According to B3LYP, MnGa2Se4 (space group I-4) (-3.6% biaxial strain in the (001) plane, other dimensions held) (remark: without LO-TO splitting) has a top optical phonon of 253 cm⁻¹. Experimentally, unstrained MnGa2Se4 (I-4) has a highest zone-centre phonon of 255.3 cm⁻¹ (single crystal, 295 K, polarised Raman).
According to DFT (r2SCAN), Zn3Ga2Se6 (space group R3) (+1% uniaxial strain along [0001]) (remark: without LO-TO splitting) has a top optical phonon of 249 cm⁻¹.
At the DFT (r2SCAN) level, Heusler Co2MnTi (remark: doubtful; without LO-TO splitting) shows a top optical phonon of 260 cm⁻¹.
According to SOGGA, BaCuIn3 (space group Pm-3m) (remark: without LO-TO splitting) has a top optical phonon of 224 cm⁻¹.
At the DFT (r2SCAN) level, Ti2GaN (space group R-3m) (+1.5% shear strain between [1-100] and [0001]) (remark: without LO-TO splitting) shows a top optical phonon of 599 cm⁻¹.
According to SevenNet-0 (machine-learned potential), BaMn2Bi2 (space group P-3m1) (remark: not the ground state; without LO-TO splitting) has a top optical phonon of 157 cm⁻¹.
According to DFT-PBEsol, Mg2Zn2SSe3 (space group R3m) (on the lattice of Cd2Zn2SSe3) (remark: without LO-TO splitting) has a top optical phonon of 347 cm⁻¹.
According to DFT-PBEsol, ZrAuAg4 (space group P6/mmm) (remark: without LO-TO splitting) has a top optical phonon of 193 cm⁻¹.
At the hybrid DFT (HSE06) level, NiAgIn4 (space group P4/mmm) (remark: without LO-TO splitting) shows a top optical phonon of 184 cm⁻¹.
According to DFT-PBEsol, ZrTe (space group P4/nmm) (remark: without LO-TO splitting) has a top optical phonon of 186 cm⁻¹.
According to PBE0, MgHgZn2Te4 (space group P3m1) (biaxially strained by -2% in the (0001) plane) (remark: without LO-TO splitting) has a top optical phonon of 282 cm⁻¹.
According to DFT-PBEsol, Hf4CuZnN2 (space group P-6m2) (remark: without LO-TO splitting) has a top optical phonon of 536 cm⁻¹.